Simulation summary

Task: estimate the G0W0@r2SCAN result for mercury indium selenide (HgIn2Se4) [I-4] (cell and ions relaxed in r2SCAN+rVV10).
Answer: computed bandgap energy 1.7 eV
Experimentally, it has a band gap of 1.58 eV (experimental column of Table 2).

Q: What does an optimally tuned hybrid with spin-orbit coupling give for potassium triniobate (KNb3O8) [Cmcm] (at the r²SCAN equilibrium geometry)?
A: The computed bandgap energy is 4.9 eV.
In the lab, it shows a band gap of 3.7 eV (powder).

Q: What does HSE06 give for germanium-I?
A: The computed bandgap energy is 0.7 eV.

Q: What does r2SCAN+rVV10 give for YAlO3 [Pnma]?
A: The computed bandgap energy is 6.2 eV.

Q: What does r2SCANh give for CeRu4P12 [Im-3] (at the r²SCAN equilibrium geometry)?
A: The computed bandgap energy is 0.5 eV.
Experimentally, it has an optical gap of 0.2 eV (filled skutterudite, optical).

Q: What does B3LYP give for α-tin monoselenide (cell and ions relaxed in r2SCAN+rVV10)?
A: The computed bandgap energy is 1.6 eV.
As measured, it has a band gap of 0.9 eV (orthorhombic).

Q: What does PBE+D3 give for copper(I) nitride (Cu3N) [Pm-3m]?
A: The computed bandgap energy is 0.1 eV.
Experimentally, it has an optical gap of 1.92 eV (anti-ReO3, UV-vis absorption).

Task: estimate the HSE06 result for rubidium metaborate (RbBO2) [R-3c].
Answer: computed bandgap energy 5.6 eV

Task: estimate the r2SCAN0 result for Y-124 (Y-124).
Answer: computed bandgap energy 2.2 eV

Task: estimate the HSE06 result for wurtzite copper(I) hydride.
Answer: computed bandgap energy 1.5 eV

Task: estimate the r2SCAN0 result for Rb2AgVS4 [Fddd] (cell and ions relaxed in r2SCAN+rVV10).
Answer: computed bandgap energy 3.2 eV

Q: What does HSE06+D3 give for Li2BeF4 [R-3]?
A: The computed bandgap energy is 10.1 eV.

Task: estimate the CAM-B3LYP result for rhombohedral gallium trifluoride (at the r²SCAN equilibrium geometry).
Answer: computed bandgap energy 11.0 eV
Experimentally, it has a band gap of 9.8 eV.

Q: What does HSE06 give for tetragonal platinum monosulfide (at the r²SCAN equilibrium geometry)?
A: The computed bandgap energy is 1.6 eV.
Experimentally, PtS (P42/mmc) has a band gap of 0.64 eV (tetragonal, B17, polycrystal, thermal gap, p-type).

Q: What does G0W0@PBE give for cesium antimony iodide (Cs3Sb2I9) [P-3m1] (cell and ions relaxed in r2SCAN+rVV10)?
A: The computed bandgap energy is 2.3 eV.
Experiment gives it a band gap of 2.05 eV (layered perovskite).

Q: What does QSGW give for AuTeI [P21/c] (on the r2SCAN+rVV10 structure)?
A: The computed bandgap energy is 1.7 eV.
As measured, AuTeI (P21/c) has an optical gap of 0.9 eV (approximate value, spectral reflectance).